{"compound": "MgCd2Zn3Te6", "space_group": "Cm", "method": "PBEsol", "vt (polycrystal) [km s⁻¹]": 1.783, "θD^el [K]": 189.8}
{"compound": "TiNb2N3", "space_group": "Cm", "method": "PBEsol", "V/N [A^3/atom]": 10.3}
{"compound": "Ag2AsS3", "space_group": "Imm2", "method": "SG4", "density of states within about 0.2 eV of the Fermi energy [states/eV per atom]": 0.469}
{"compound": "Nb4CP2N", "space_group": "P-3m1", "method": "LDA+SOC", "calculated band-gap energy [eV]": 0.00}
{"compound": "BaNiO3", "space_group": "P63mc", "system": "+2% biaxial strain in the (0001) plane, other dimensions held", "method": "r²SCANh", "calculated minimum direct energy gap [eV]": 2.820}
{"compound": "PdS2Cl6", "space_group": "P-1", "system": "P = 1 GPa", "method": "r²SCAN+D3(BJ)", "remark": "doubtful: it relaxed to a cell whose proportions differ from the given one's by over 8%; without LO-TO splitting", "highest-frequency Γ mode without LO–TO splitting [cm⁻¹]": 499}
{"compound": "Ba2BiNbO6", "space_group": "R-3", "system": "(0001) biaxial strain, ε∥ = +2%, ε⊥ = 0", "method": "HSE06+BSE", "refractive index n at 589 nm with electron-hole interaction": 2.580}
{"compound": "La3Y2Si2O12", "space_group": "C2/m", "method": "SevenNet-0 (machine-learned potential)", "V/N [A^3/atom]": 13.7}
{"compound": "Sc3AlC", "space_group": "Cmmm", "method": "PBEsol", "calculated band-gap energy [eV]": 0.00}
{"compound": "ordered Cd0.25Zn0.75Se0.25Te0.75", "space_group": "Pmm2", "method": "PBEsol+SOC", "calculated band-gap energy [eV]": 0.55}
{"compound": "CuAgGa2Br8", "space_group": "C2", "method": "HSE06", "calculated band-gap energy [eV]": 3.48}
{"compound": "Pt3Cu", "space_group": "P63/mmc", "method": "PBEsol", "enthalpy of formation [eV per atom]": -0.05}
{"compound": "BaCN2", "space_group": "R-3m", "system": "biaxial ε∥ = +1%, (0001) plane", "method": "HSE06", "lattice parameter a [Å]": 4.340, "unit cell dimension c [Å]": 15.20, "ρ [g/cm^3]": 3.563, "average nearest-neighbor distance [Å]": 1.629, "shortest bond length from C to its first coordination sphere [Å]": 1.230, "maximum distance from C to its first-shell neighbors [Å]": 1.230, "measured": "unstrained BaCN2 (orthorhombic, Pn21a or Pnma): density 3.11 g/cm³ (single crystal, X-ray density, X-ray diffraction)"}
{"compound": "Al2NP", "space_group": "P3m1", "system": "at 2.5 GPa", "method": "r2SCAN", "V/N [A^3/atom]": 14.7}
{"compound": "Ti2GeO", "space_group": "R3m", "method": "RPA@r²SCAN", "enthalpy of formation [eV per atom]": -1.41}
{"compound": "Na2FeO2", "space_group": "P-3m1", "method": "PBEsol+DMFT", "remark": "not the ground state", "calculated band-gap energy [eV]": 0.00}
{"compound": "Nb3Ru4Al", "space_group": "I4/mmm", "method": "r²SCAN+SOC", "V/N [A^3/atom]": 15.1}
{"compound": "Cu2HgGeS2Te2", "space_group": "Fmm2", "method": "HSE06", "enthalpy of formation [eV per atom]": -0.27}
{"compound": "Cd5OSe4", "space_group": "I-4m2", "method": "PET-OMAD-S (machine-learned potential)", "lowest zone-centre optic mode frequency (negative when imaginary) [cm⁻¹]": 27.15, "average κL at room temperature [W/(m K)]": 2.345, "κ_lat ⊥ c at room temperature [W/(m K)]": 2.833, "average lattice thermal conductivity of the isotopically pure crystal at room temperature [W/(m K)]": 2.371}
{"compound": "ZrIrAgIn", "space_group": "F-43m", "method": "HSE06", "remark": "without LO-TO splitting", "highest-frequency Γ mode without LO–TO splitting [cm⁻¹]": 179}
{"compound": "Ti3PtB4", "space_group": "Pmmm", "method": "BLYP", "density of states within about 0.2 eV of the Fermi energy [states/eV per atom]": 0.344}
{"compound": "CoNi3", "space_group": "R-3m", "method": "MS-PBEl", "density of states within about 0.2 eV of the Fermi energy [states/eV per atom]": 0.990, "average Fermi velocity [10⁵ m/s]": 3.674, "degree of spin polarisation around EF [%]": -69.52, "maximum local spin moment [Bohr magnetons]": 1.816, "measured": "CoNi3 (alloy, Fm-3m): ordered moment 1.9 μB (for Co, neutron diffuse scattering)"}
{"compound": "MoP", "space_group": "P-6m2", "method": "BLYP", "product of resistivity and electron mean free path in the ab plane [10⁻¹⁶ Ω m²]": 13.59, "ρ0λ along c [10⁻¹⁶ Ω m²]": 9.356}
{"compound": "Ta2Nb2CN3", "space_group": "Pmm2", "method": "HSE06", "density of states within about 0.2 eV of the Fermi energy [states/eV per atom]": 0.359}